formula & space group & system & method & remark & result & measured \\
\hline
Ti2RuNiSi2 & R-3m & - & DFT-LDA & - & density of states within about 0.4 eV of the Fermi energy 0.610 states/eV per atom & - \\
monoclinic Ti$_{2}$WMoSe$_{4}$Te$_{3}$S & Pm, #6 & - & DFT-LDA & - & density of states within about 0.4 eV of the Fermi energy 0.594 states/eV per atom & - \\
W3MoB8 & P3m1 & Zr substituting for W (site 2 of 3), 8.33% Zr & DFT (PBEsol) & doubtful: the average over energy may be far from the value at the Fermi level itself, and can even change the other way & density of states within about 0.4 eV of the Fermi energy 0.278 states/eV per atom & - \\
VSiC$_2$ & P3m1 & - & r2SCAN meta-GGA & doubtful: the average over energy may be far from the value at the Fermi level itself, and can even change the other way & density of states within about 0.4 eV of the Fermi energy 0.384 states/eV per atom & - \\
A15 Nb$_3$Ge & - & neutral niobium vacancy, 32 atoms/cell & DFT (PBEsol) & doubtful & density of states within about 0.4 eV of the Fermi energy 0.947 states/eV per atom & - \\
TaSi$_3$C$_4$ & P3m1 & neutral tantalum vacancy, 32 atoms/cell & DFT (PBEsol) & doubtful & density of states within about 0.4 eV of the Fermi energy 0.168 states/eV per atom & - \\
MoPt2Si3 & Pmc21 & - & DFT (PBE) & - & density of states within about 0.4 eV of the Fermi energy 0.213 states/eV per atom & - \\
Co-Pt-Ni compound Co$_3$Pt$_2$Ni$_3$ & P4mm & - & LAK & - & density of states within about 0.4 eV of the Fermi energy 0.802 states/eV per atom; spin polarization P close to the Fermi level -69.44 %; highest spin magnetic moment among all atomic sites 2.133 μB & - \\
trirutile Fe$_2$TeO$_6$ & - & - & DFT (PBEsol) & - & density of states within about 0.4 eV of the Fermi energy 0.469 states/eV per atom; spin polarization P close to the Fermi level -49.52 %; highest spin magnetic moment among all atomic sites 1.054 μB & ordered moment = 4.19 μB (powder, for Fe, 4.2 K, neutron diffraction) \\
Al-Cu-Ni compound Al$_5$Cu$_4$Ni & C2/m & - & DFT (PBE) & - & density of states within about 0.4 eV of the Fermi energy 0.254 states/eV per atom; mixing energy relative to AlCu and AlNi in the C2/m structure -9.420 meV per atom & - \\
barium titanium germanide (BaTiGe) & P4/nmm & indium at the germanium position, 12.5% In-doped, under -1.6% (001) epitaxial strain & RPBE & - & density of states within about 0.4 eV of the Fermi energy 1.252 states/eV per atom & - \\
Ge$_7$C & P3m1 & - & GFN1-xTB (tight binding) & - & density of states within about 0.4 eV of the Fermi energy 0.168 states/eV per atom & - \\